| formula | symmetry | system | functional | remark | result | lab value |
|---|---|---|---|---|---|---|
| ScHf₃ | P6₃/mmc | - | PW91 | - | D(E) averaged from about 0.2 eV below to about 0.2 eV above E_F 0.738 states/eV per atom | - |
| (100)-oriented HfTiN surface | Cmmm | 13.9 Å film | r2SCAN meta-GGA | - | D(E) averaged from about 0.2 eV below to about 0.2 eV above E_F 0.518 states/eV per atom | - |
| (110)-oriented fluorite-type LuH₂ surface | Fm3̄m | 5.3 Å film | DFT (PBE) | - | D(E) averaged from about 0.2 eV below to about 0.2 eV above E_F 0.308 states/eV per atom | - |
| (101̄0)-oriented Bi₂Se surface | P3̄m1 | 7.2 Å film | r2SCAN+D3(BJ)-ATM | doubtful | D(E) averaged from about 0.2 eV below to about 0.2 eV above E_F 0.350 states/eV per atom | - |
| (100)-oriented D022 VAl₃ surface | - | 7.5 Å film | r2SCAN meta-GGA | - | D(E) averaged from about 0.2 eV below to about 0.2 eV above E_F 0.721 states/eV per atom | - |
| Sn | P6₃/mmc | - | PBE+D3(BJ) | doubtful | D(E) averaged from about 0.2 eV below to about 0.2 eV above E_F 0.047 states/eV per atom | - |
| (100)-oriented LaAl₄ surface | I4/mmm | 6.5 Å film | WC | doubtful | D(E) averaged from about 0.2 eV below to about 0.2 eV above E_F 0.345 states/eV per atom | - |
| CoAl3 | P4/mmm | (110) surface, 7.8 Å film | DFT-LDA | doubtful | D(E) averaged from about 0.2 eV below to about 0.2 eV above E_F 0.742 states/eV per atom | - |
| (110)-oriented CsCl-type GdCd surface | Pm3̄m | 5.3 Å film | r2SCAN meta-GGA | doubtful | D(E) averaged from about 0.2 eV below to about 0.2 eV above E_F 0.755 states/eV per atom; DOS spin polarization near E_F 6.28 % | - |
| PtTe | R3̄m | atomically thin sheet, 2 layers | DFT-LDA | - | D(E) averaged from about 0.2 eV below to about 0.2 eV above E_F 0.474 states/eV per atom | - |
| (111)-oriented AuCu3-type LaSn₃ surface | - | 11.1 Å film | DFT (PBEsol) | doubtful | D(E) averaged from about 0.2 eV below to about 0.2 eV above E_F 0.473 states/eV per atom | - |
| (001)-oriented rutile VO₂ surface | - | 7.1 Å film | DFT (PBE) | - | D(E) averaged from about 0.2 eV below to about 0.2 eV above E_F 0.452 states/eV per atom; DOS spin polarization near E_F 95.23 %; max. atomic spin moment m_s 0.989 μ_B | - |
| (001)-oriented Al₂Cu surface | Immm | 16.6 Å film | r2SCAN+D3(BJ) | - | D(E) averaged from about 0.2 eV below to about 0.2 eV above E_F 0.304 states/eV per atom | - |
| TiS2 | P-3m1 | - | vdW-DF2 | doubtful: the average over energy may be far from the value at the Fermi level itself, and can even change the other way | D(E) averaged from about 0.2 eV below to about 0.2 eV above E_F 0.158 states/eV per atom | - |
| (010)-oriented PdNiSi₂ surface | Pmn2₁ | 5.4 Å film | DFT-LDA | - | D(E) averaged from about 0.2 eV below to about 0.2 eV above E_F 0.657 states/eV per atom | - |
| (100)-oriented TiGeSi surface | C2/c | 10.6 Å film | DFT (PBE) | - | D(E) averaged from about 0.2 eV below to about 0.2 eV above E_F 0.522 states/eV per atom | - |
| (110)-oriented CdIn surface | P4/nmm | 6.7 Å film | PBE+D3 | doubtful: the k-mesh, or the interpolation on it, may be too coarse | D(E) averaged from about 0.2 eV below to about 0.2 eV above E_F 0.395 states/eV per atom | - |
| HfC | - | (001) film, about 12 Å thick, with Nb for the outermost Hf | DFT (PBEsol) | - | D(E) averaged from about 0.2 eV below to about 0.2 eV above E_F 0.178 states/eV per atom | - |
| ThTl3 | Pm-3m | (111) surface, 11.0 Å film | r2SCAN+SOC | doubtful | D(E) averaged from about 0.2 eV below to about 0.2 eV above E_F 0.406 states/eV per atom | - |
| FeB | Pnma | - | DFT (PBEsol) | - | D(E) averaged from about 0.2 eV below to about 0.2 eV above E_F 0.804 states/eV per atom; DOS spin polarization near E_F -76.47 %; max. atomic spin moment m_s 1.167 μ_B | ordered moment = 1.1 μB (for Fe, 4 K, magnetisation) |
| (001)-oriented GaBi surface | P4/nmm | 4.7 Å film | DFT-LDA | doubtful | D(E) averaged from about 0.2 eV below to about 0.2 eV above E_F 0.378 states/eV per atom | - |
| CdAl₂ | Immm | - | DFT (PBE) | - | D(E) averaged from about 0.2 eV below to about 0.2 eV above E_F 0.406 states/eV per atom; average Fermi velocity 12.54 10⁵ m/s | - |
| (112̄0)-oriented CoRhAl₄ surface | R3̄m | 6.1 Å film | DFT (PBE) | - | D(E) averaged from about 0.2 eV below to about 0.2 eV above E_F 0.596 states/eV per atom | - |
| (101̄0)-oriented anti-NiAs-type NbN surface | - | 7.8 Å film | DFT (PBE) | - | D(E) averaged from about 0.2 eV below to about 0.2 eV above E_F 0.472 states/eV per atom | - |
| (101̄0)-oriented TiNbC₂ surface | R3̄m | 4.5 Å film | r2SCAN meta-GGA | - | D(E) averaged from about 0.2 eV below to about 0.2 eV above E_F 0.625 states/eV per atom | - |
| TaN | - | (11-20) film, about 7 Å thick, with W for the outermost Ta | revPBE | - | D(E) averaged from about 0.2 eV below to about 0.2 eV above E_F 0.514 states/eV per atom | - |
| (010)-oriented HfMoSi surface | Pnma | 5.2 Å film | DFT (PBEsol) | - | D(E) averaged from about 0.2 eV below to about 0.2 eV above E_F 0.924 states/eV per atom | - |
| (010)-oriented orthorhombic Ni₂Ge surface | - | 5.7 Å film | r2SCAN meta-GGA | - | D(E) averaged from about 0.2 eV below to about 0.2 eV above E_F 0.632 states/eV per atom | - |
| Co2Pd | P-3m1 | (11-20) surface, 5.1 Å film | DFT-LDA | - | D(E) averaged from about 0.2 eV below to about 0.2 eV above E_F 1.031 states/eV per atom; DOS spin polarization near E_F -72.79 %; max. atomic spin moment m_s 1.907 μ_B | - |
| (111)-oriented AuCu3-type YIn₃ surface | - | 5.3 Å film | DFT (PBEsol) | doubtful | D(E) averaged from about 0.2 eV below to about 0.2 eV above E_F 0.716 states/eV per atom | - |
| Cu₂SeBr | R3m | - | DFT (PBEsol) | - | D(E) averaged from about 0.2 eV below to about 0.2 eV above E_F 0.514 states/eV per atom; average Fermi velocity 3.923 10⁵ m/s | - |
| (001)-oriented CoNiGeSi surface | P2₁ | 9.1 Å film | DFT (PBE) | - | D(E) averaged from about 0.2 eV below to about 0.2 eV above E_F 0.454 states/eV per atom | - |